{"formula": "ScGaSb2", "sg": "R-3m", "xc": "DFT (PBEsol)", "density of electronic states g(E) within roughly 0.4 eV on either side of the Fermi level [states/eV per atom]": 0.634}
{"formula": "columbite titania", "case": "(010)-oriented surface, 5.5 Å thin film", "observed": "TiO2 (rutile, P42/mnm): mean surface energy = 2.2 J/m² (surface enthalpy)", "xc": "DFT (PBEsol)", "surface energy σ [J/m²]": 0.97}
{"formula": "Li3Ga2", "sg": "R-3m", "xc": "r²SCAN+D3(BJ)", "density of electronic states g(E) within roughly 0.2 eV on either side of the Fermi level [states/eV per atom]": 0.180}
{"formula": "ordered In0.4Ga0.6P", "sg": "R3m, #160", "xc": "DFT (PBEsol)", "mh* (harmonic average over directions) [m₀]": 0.205}
{"formula": "PbFCl-type CaFBr", "case": "neutral Br vacancy, 24-atom simulation cell, with respect to the elemental phases", "xc": "PBEsol+D3", "remark": "doubtful: it includes the strain energy of another functional's geometry", "energy of formation [eV]": 5.20}
{"formula": "SnSi4GeC6", "sg": "Cm, #8", "xc": "SCAN", "mh* (harmonic average over directions) [m₀]": 0.474}
{"formula": "GaBAs2", "sg": "R3m, #160", "case": "(11-20)-oriented surface, 11.2 Å thin film", "xc": "DFT (PBE)", "surface energy σ [J/m²]": 0.37}
{"formula": "ordered Sn1.5Ge0.5SiN4", "sg": "Pm, #6", "case": "C replacing N (site 2 of 8), x_C = 6.25%", "xc": "DFT (PBE)", "total spin magnetic moment of the cell [μ_B]": 1, "largest single-site spin moment (m_max) [μ_B]": 0.910}
{"formula": "rhombohedral Bi2Se3", "sg": "R-3m", "observed": "formation enthalpy = -139.6 kJ/mol (powder, 298 K, EMF of concentration cells)", "xc": "SevenNet-0 (machine-learned potential)", "remark": "doubtful: it includes the strain energy of another functional's geometry", "formation energy from the elements [eV per atom]": -0.39}
{"formula": "Sr2CuO2I2", "sg": "I4/mmm, #139", "case": "free-standing 2D crystal, 2 layers thick", "xc": "DFT-LDA", "work function [eV]": 6.31}
{"formula": "AlSiGeTaO8", "sg": "I-4m2", "xc": "DFT-LDA", "formation energy from the elements [eV per atom]": -2.87}
{"formula": "CdHg4ZnSe3Te3", "sg": "Cm, #8", "xc": "SevenNet-l3i5 (machine-learned potential)", "V/N [A^3/atom]": 32.5}
{"formula": "HfZrTiN3", "sg": "Imm2, #44", "case": "(010)-oriented surface, 4.5 Å thin film", "xc": "DFT (PBE)", "surface energy σ [J/m²]": 1.38}
{"formula": "ordered Hf0.5Ti0.5MoO4", "sg": "P2/m, #10", "xc": "DFT (PBEsol)", "mean bond length at the Mo site for 6-fold coordination [Å]": 2.009}
{"formula": "CoAg", "sg": "R-3m", "case": "(11-20) surface, 5.4 Å film", "xc": "DFT (PBE)", "magnetization M [μB/atom]": 0.89}
{"formula": "akimotoite (magnesium metasilicate)", "observed": "volume = 8.75 Å³/atom (diffraction)", "xc": "DFT (PBE)", "V/N [A^3/atom]": 9.1}
{"formula": "YGaO3", "sg": "C2/m, #12", "case": "(001)-oriented surface, 6.0 Å thin film", "xc": "HSE06@PBE", "ionisation energy [eV]": 7.66}
{"formula": "LaRu2P2", "sg": "I4/mmm, #139", "case": "Cu replacing Ru, on 1 of 10 sublattice sites", "xc": "DFT (PBEsol)", "unit cell dimension a [Å]": 3.959, "lattice parameter c [Å]": 10.92, "mean dopant-site bond length (CN = 4) [Å]": 2.372, "ΔV/V (per-atom volumes) [%]": 0.259}
{"formula": "boron nitride", "sg": "P-6m2, #187", "case": "free-standing 2D crystal, 3 layers thick", "observed": "BN (P-6m2): optical gap = 5.83 eV (film, 1 layer, UV-vis absorption)", "xc": "HSE06@PBE", "calculated energy gap [eV]": 5.77}
{"formula": "Cd2HgS2Se", "sg": "P3m1, #156", "case": "(11-20)-oriented surface, 6.4 Å thin film", "xc": "DFT (PBE)", "ionisation energy [eV]": 5.72}
{"formula": "KNa2BN2", "sg": "I4/mmm", "case": "Zn substituting for Na, 1 in 10", "xc": "DFT (PBEsol)", "energy of substitution [eV]": 1.50}
{"formula": "Mg3HgTe4", "sg": "P-43m", "xc": "PET-OMat-S (machine-learned potential)", "MgTe–HgTe mixing energy (F-43m endmembers as reference) [meV atom⁻¹]": 6.176}
{"formula": "InGa2P2As", "sg": "Imm2, #44", "case": "(100)-oriented surface, 6.1 Å thin film", "xc": "HSE06@PBE", "ionisation energy [eV]": 5.56}
{"formula": "TaNbO5", "sg": "P1", "xc": "SevenNet-0+D3(BJ) (machine-learned potential)", "formation energy from the elements [eV per atom]": -2.65}